Simulation summary

Crystal & Symmetry & Theory & Remark & Result & lab value \\
\hline
lithium tantalate (LiTaO$_{3}$) & Pnma & DFT-HSE06 & - & theoretical bandgap 4.27 eV & LiTaO3 (R3c): optical gap 4.64 eV (single crystal, optical absorption) \\
Li$_{3}$Mn$_{2}$ReO$_{6}$ & C2/m & r2SCAN+U & - & largest atom-resolved magnetic moment 4.11 μ_B; saturation magnetic polarisation J$_{s}$ 0.00 T; absolute spin polarisation at the Fermi level 0.0 %; energy by which FM order is favored over the best competing order -45.7 meV per magnetic atom & - \\
Li$_{8}$Ta$_{8}$OS$_{15}$ & Cm & DFT-r2SCAN & - & compression modulus 91 GPa & - \\
RbVF3 & Pm-3m & DFT-HSE06 & - & theoretical smallest direct band-gap energy E$_{g}$,dir 4.30 eV; mass per unit volume 4.34 g cm⁻³ & - \\
LiAu$_{2}$As & Cmme & DFT-r2SCAN & - & theoretical smallest direct band-gap energy E$_{g}$,dir 1.65 eV & - \\
BaP2N4 & Ima2 & DD-r2SCANH with spin-orbit coupling & - & theoretical bandgap 5.18 eV & - \\
orthorhombic BaZn$_{2}$As$_{2}$ & - & DFT-r2SCAN & - & mass per unit volume 5.99 g cm⁻³; formation energy ΔE$_{cp}$ relative to the most competing phases -113 meV per atom; cohesion energy 2.98 eV per atom & - \\
CoFe$_{4}$AlO$_{8}$ & R3m & r2SCAN+U & - & V/N 10.5 Å^3/atom & - \\
Ga$_{3}$O$_{4}$F & P-3 & r2SCAN+rVV10 & - & modulus of elasticity in shear 55.2 GPa; modulus of elasticity in tension 144 GPa & - \\
MnFe$_{2}$S$_{4}$ & Pc & DFT-HSE06 & - & V/N 22.4 Å^3/atom & - \\
Cs$_{2}$CoFeO$_{6}$ & P2$_{1}$/m & r2SCAN+U & the magnetic order is undecided & largest atom-resolved magnetic moment 1.89 μ_B; saturation magnetic polarisation J$_{s}$ 0.31 T; energy by which FM order is favored over the best competing order 0.0 meV per magnetic atom & - \\
Mg$_{2}$In$_{2}$Se$_{5}$ & C2 & r2SCAN+rVV10 & - & mass per unit volume 4.46 g cm⁻³; formation energy ΔE$_{cp}$ relative to the most competing phases 34 meV per atom; cohesion energy 3.50 eV per atom & - \\
sodium triborate (NaB$_{3}$O$_{5}$) & Fdd2 & DFT-PBE & - & mass per unit volume 1.79 g cm⁻³; cohesion energy 6.24 eV per atom & (Na2O)0.25(B2O3)0.75 (alloy, amorphous): density 2.266 g/cm³ (annealed glass, batch composition, Archimedes in kerosene) \\
lithium tetracyanoborate (LiBC$_{4}$N$_{4}$) & P-43m & DFT-PBE & - & mass per unit volume 1.19 g cm⁻³; formation energy ΔE$_{cp}$ relative to the most competing phases 407 meV per atom; cohesion energy 6.06 eV per atom & density 1.228 g/cm³ (cubic, calculated from X-ray cell) \\
copper(I) bromide (CuBr) & I4/m & rev-vdW-DF2 & - & V/N 27.6 Å^3/atom & CuBr (F-43m): volume 23.03 Å³/atom (diffraction) \\
KCu$_{3}$PdO$_{6}$ & R-3m & DFT-r2SCAN & the magnetic order is undecided & net magnetic moment μ 0.18 Bohr magnetons per atom & - \\
lithium barium fluoride (LiBaF$_{3}$) & P6$_{3}$/mmc & DFT-r2SCAN & - & V/N 12.6 Å^3/atom & - \\
Sr2Mn2CmO7 & I4/mmm & DFT-r2SCAN & - & mass per unit volume 7.27 g cm⁻³; formation energy ΔE$_{cp}$ relative to the most competing phases 6 meV per atom; cohesion energy 5.63 eV per atom; electronic DOS g(E$_{F}$) 0.08 per eV per atom & - \\
Hf2NCl2 & P-3m1 & r2SCAN+rVV10 & - & net magnetic moment μ 0.00 Bohr magnetons per atom & - \\
BaFe$_{2}$S$_{3}$ & Amm2 & r2SCAN+rVV10 & - & net magnetic moment μ 0.00 Bohr magnetons per atom & - \\
K$_{2}$Cu$_{3}$InS$_{4}$ & P4$_{2}$/mcm & DFT-PBE & - & mass per unit volume 3.96 g cm⁻³; formation energy ΔE$_{cp}$ relative to the most competing phases 93 meV per atom; cohesion energy 3.29 eV per atom & - \\
Zr$_{6}$FeNi$_{2}$ & I4/mcm & DFT-PBE & - & mass per unit volume 7.20 g cm⁻³; formation energy ΔE$_{cp}$ relative to the most competing phases 11 meV per atom; cohesion energy 6.00 eV per atom; electronic DOS g(E$_{F}$) 1.30 per eV per atom & - \\
LuCo$_{4}$B$_{4}$ & P4$_{2}$/nmc & DFT-r2SCAN & - & V/N 9.4 Å^3/atom & - \\
LuAu3Cl6 & R-3 & DFT-r2SCAN & - & net magnetic moment μ 0.00 Bohr magnetons per atom & - \\